DFT results

formula; symmetry; system; method; remark; result; observed
Rb2AgVS4; Fddd; -; B3LYP; -; V/N 31.3 Å^3/atom; volume 28.16 Å³/atom (diffraction)
α-tin monoselenide; -; cell and ions relaxed in r2SCAN+rVV10; G0W0 and the Wannier-Mott model, for the lowest exciton, which may be dark or indirect; estimated for the indirect exciton, with the direct one at 1.51 eV, and with the binding by the Wannier–Mott model; computed optical bandgap (E_g^opt) 1.27 eV; band gap 0.9 eV (Pnma, indirect)